Calculated properties

Q: What does r2SCAN give for MoS3 in Pnma (+2.4% biaxial strain in the (001) plane)?
A: The calculated smallest direct gap is 1.371 eV.

Q: What does PBEsol give for Ba2Al3GaO8 in P3?
A: The calculated smallest direct gap is 3.937 eV.

Q: What does HSE06 give for Al3BP3Sb in Amm2?
A: The calculated smallest direct gap is 1.568 eV.

Q: What does PBE0 give for cubic germanium monotelluride (remark: doubtful)?
A: The calculated smallest direct gap is 1.070 eV.

Q: What does HSE06 give for RbCdSbCl6 in P312?
A: The calculated smallest direct gap is 4.399 eV.

Q: What does r2SCAN+D3(BJ) give for XeC2O4F2 in C2/m?
A: The calculated smallest direct gap is 3.904 eV.

Task: estimate the HSE06 result for CuAu-type copper indium sulfide (biaxial ε_∥ = -1.6%, (001) plane).
Answer: calculated smallest direct gap 1.294 eV, median energy of the optical transitions 6.541 eV, energy relative to the unstrained cell 3.243 meV/atom and mean in-plane stress, positive in tension -1.397 GPa
In the lab, unstrained CuInS2 (chalcopyrite, I-42d) shows a band gap of 1.53 eV (single crystal, 300 K, spectroscopic ellipsometry).

Q: What does DD-r2SCANH give for Na2H4GaO4Cl in P4/nmm?
A: The calculated smallest direct gap is 8.530 eV.

Q: What does HSE06 give for In2Al4As5Bi in P3m1 (biaxial ε_∥ = -2.25%, (0001) plane)?
A: The calculated smallest direct gap is 0.431 eV, the energy relative to the unstrained cell is 12.30 meV/atom and the mean in-plane stress, positive in tension is -3.535 GPa.

Q: What does SCAN+rVV10 give for YGaCO in R-3m?
A: The calculated smallest direct gap is 2.047 eV.

Task: estimate the GW (G₀W₀@HSE06) result for PF3 in Ama2.
Answer: calculated smallest direct gap 10.88 eV and median energy of the optical transitions 17.77 eV

Q: What does PBEsol+D3(BJ) give for C14H14Cl2HgN2O in P-1?
A: The calculated smallest direct gap is 2.237 eV.